Compound & Symmetry & Case & Method & Remark & Result & measured \\
\hline
Sr$_2$ZrSnO$_6$ & I4/m, #87 & at 6 GPa & DFT (r2SCAN) & - & theoretical bandgap energy 5.09 eV & - \\
MgCd$_2$S$_2$Se & P3m1, #156 & - & GW (G0W0 from PBE) & - & theoretical bandgap energy 2.32 eV & - \\
Sb$_2$S$_3$ & - & 2D form & DFT (PBEsol) & - & length of lattice vector a 3.865 Å; average nearest-neighbor distance ⟨d$_{NN}$⟩ 2.696 Å; distance between the outermost atomic planes 6.470 Å; shortest center-to-vertex distance in the S coordination polyhedron 2.654 Å; maximum distance from S to its first-shell neighbors 2.866 Å & - \\
ordered Ba$_{0.5}$Sr$_{0.5}$TiO$_3$ & Cm, #8 & - & hybrid DFT (HSE06) & - & theoretical bandgap energy 3.47 eV & Ba0.5Sr0.5TiO3 (alloy, Pm-3m): band gap 3.46 eV (film, optical absorption edge) \\
Au5Sn & R32 & -2% uniaxial strain along [11-20] & RPBE & - & theoretical bandgap energy 0.00 eV & unstrained Au5Sn (R32): band gap 0 eV (a metal, no gap) \\
Ca$_3$LaSi$_8$ & P$\bar{4}$m2, #115 & - & optB88-vdW & - & N(E) within ~0.4 eV of E$_F$ 0.300 states/eV per atom & - \\
Sr$_3$HfZrO$_7$ & I4mm, #107 & - & CHGNet 0.3.0 (machine-learned potential) & - & lowest ω$_{opt}$(Γ) (< 0 if imaginary) -88.51 cm-1 & - \\
B2 HfRu & Pm-3m & - & DFT (PBE) & - & mean atomic volume 17.1 Å3/atom & volume 16.90 Å³/atom (diffraction) \\
ZrMoP$_2$ & Imm2, #44 & +1.5% uniaxial strain along [001], other dimensions held & PBE+rVV10L & - & N(E) within ~0.2 eV of E$_F$ 0.295 states/eV per atom; strain-induced change in total energy 2.739 meV atom⁻¹; uniaxial stress σ (positive in tension) 3.635 GPa & - \\
Sc2TaVO8 & I-4 & - & DFT (r2SCAN) & - & CBM effective mass 3.42 m_0 & - \\
NbMo$_3$N$_4$ & P2/m, #10 & - & PET-OMat-S (machine-learned potential) & - & lowest ω$_{opt}$(Γ) (< 0 if imaginary) -118.1 cm-1 & - \\
GeSi$_2$O$_6$ & C222, #21 & +0.5% uniaxial strain along [100] & DFT (r2SCAN) & - & CBM effective mass 0.53 m_0 & - \\
Ga$_2$B$_2$AsPSb$_2$ & Pm, #6 & - & PBE0 & - & theoretical bandgap energy 0.97 eV & - \\
IrCoNi$_2$Si$_8$ & P2/m, #10 & - & DFT (PBE) & - & mean atomic volume 13.8 Å3/atom & - \\
CsRbBr8 & Pc & on the lattice of CsRbI8 & DFT (PBE) & - & theoretical smallest direct gap 2.069 eV & - \\
ordered Hf$_{0.5}$Zr$_{0.5}$TaSe$_4$ & P2/m, #10 & +3% biaxial strain in the (001) plane & r2SCAN+D3(BJ) & - & maximum distance from Zr to its first-shell neighbors 2.709 Å; ε$_{zz}$ (z normal to the (001) plane) -1.387 % & - \\
wurtzite GaSb & P63mc & at 2 GPa & DFT (LDA) & - & mean atomic volume 26.7 Å3/atom & - \\
HfSiC$_2$ & P3m1, #156 & -3% biaxial strain in the (0001) plane & WC & - & theoretical smallest direct gap 0.839 eV & - \\
Fe$_2$Co$_5$Ni & P4/mmm, #123 & +2% uniaxial strain along [001] & DFT (PBEsol) & - & mean atomic volume 10.6 Å3/atom & - \\
wurtzite BeS & P63mc & - & GW (G0W0 from PBEsol) & - & theoretical bandgap energy 4.97 eV & BeS (F-43m): band gap 5.5 eV \\
BiInGa$_2$O$_6$ & R3, #146 & - & DFT (r2SCAN) & - & CBM effective mass 0.62 m_0 & - \\
ordered Ti$_{0.5}$Hf$_{0.5}$WSi$_2$ & Pmm2, #25 & - & DFT (LDA) & - & N(E) within ~0.2 eV of E$_F$ 0.396 states/eV per atom & - \\
TaO$_2$F & P4$_2$/mmc, #131 & at 1.5 GPa & DFT (PBE) & doubtful & CBM effective mass 0.56 m_0 & - \\
Al$_4$SnO$_8$ & C2/m, #12 & +0.75% biaxial strain in the (001) plane & DFT (PBEsol) & - & length of lattice vector a 11.76 Å; b lattice parameter 3.031 Å; lattice constant c 9.357 Å; calculated density 4.220 g/cm3; average nearest-neighbor distance ⟨d$_{NN}$⟩ 1.831 Å; shortest center-to-vertex distance in the Al coordination polyhedron 1.770 Å & - \\
GeBiInTe4 & - & sheet, -1.2% uniaxial strain along a shortest lattice vector & DFT (PBEsol) & doubtful: the gap is so narrow that the bands may be crossed or inverted & theoretical smallest direct gap 0.715 eV & - \\
AgNO$_2$ & Imm2, #44 & +2.4% uniaxial strain along [100] & rev-vdW-DF2 & - & mean atomic volume 13.6 Å3/atom & unstrained AgNO2 (Imm2): volume 14.10 Å³/atom (diffraction) \\
ordered Ge$_{0.5}$Si$_{2.5}$N$_4$ & Pm, #6 & -1.2% uniaxial strain along [001] & DFT (PBEsol) & - & strain-induced change in total energy 1.409 meV atom⁻¹; uniaxial stress σ (positive in tension) -3.453 GPa & - \\
Zn$_7$Se$_2$Te$_5$ & R3m, #160 & - & Stillinger-Weber (force field) & - & mean atomic volume 26.7 Å3/atom & - \\
Li$_8$GeO$_6$ & R$\bar{3}$, #148 & +0.8% biaxial strain in the (0001) plane & DFT (PBEsol) & - & strain-induced change in total energy 0.516 meV atom⁻¹; mean biaxial stress (tension positive) 1.807 GPa & - \\
In$_2$AlAsSb$_2$ & F222, #22 & +3% biaxial strain in the (001) plane & DFT (PBEsol) & - & N(E) within ~0.2 eV of E$_F$ 0.423 states/eV per atom; strain-induced change in total energy 14.71 meV atom⁻¹; mean biaxial stress (tension positive) 3.153 GPa & - \\
ordered MnSe$_{0.5}$Te$_{0.5}$ & Cm, #8 & -2% biaxial strain in the (010) plane & DFT (PBEsol) & - & magnetic moment 0.00 μ_B/atom & - \\
NiWO4 & P2/c & +3% uniaxial strain along [100] & DFT (r2SCAN) & not the ground state & mean atomic volume 10.7 Å3/atom & unstrained NiWO4 (P2/c): volume 10.65 Å³/atom (diffraction) \\